First-principles data

| Compound | Symmetry | Case | Method | Volume [Å³/atom] | expt. |
|---|---|---|---|---|---|
| Co2Hf2SiGe3 | Amm2 | - | r²SCAN+rVV10 | 15 | - |
| RuTa5 | C2/m | - | r2SCAN meta-GGA | 17 | - |
| filled β-cristobalite-type TaCsN2 | - | - | DFT (PBEsol) | 22 | - |
| Cd3PtAu2 | P4/mmm | - | OFR2 | 18 | - |
| MnK2GeF6 | R-3 | - | HSE06 hybrid DFT | 16 | - |
| PdCl2 | Pa-3 | - | HISS | 19 | PdCl2 (Pnnm): volume 23.33 Å³/atom (diffraction) |
| TiRb2BrCl5 | I4mm | - | HSE06 hybrid DFT | 30 | - |
| Al3Cu2 | P-3m1 | +0.8% (10-10) biaxial strain | DFT (PBEsol) | 15 | - |
| Hg2Cd2KAs3 | R-3m | - | DFT (PBEsol) | 26 | - |
| AuMgP | P6_3/mmc | - | DFT (PBEsol) | 18 | - |
| Al2Cu4Ir | R-3m | - | DFT (PBEsol) | 13 | - |
| InSb | - | -0.8% (110) biaxial strain | TPSS | 36 | unstrained InSb (F-43m): volume 33.85 Å³/atom (diffraction) |
| Co5W4Nb | P4/mmm | - | BLYP | 14 | - |
| orthorhombic ZrCaO3 | Pnma | - | DFT (PBEsol) | 13 | volume 12.87 Å³/atom (diffraction) |
| Hg4Pd2Y3 | C2/m | - | r2SCAN meta-GGA | 23 | - |
| Sc2GeSe4 | P1 | P1 site ordering, fraction of unlike pairs = 50% | r2SCAN meta-GGA | 24 | - |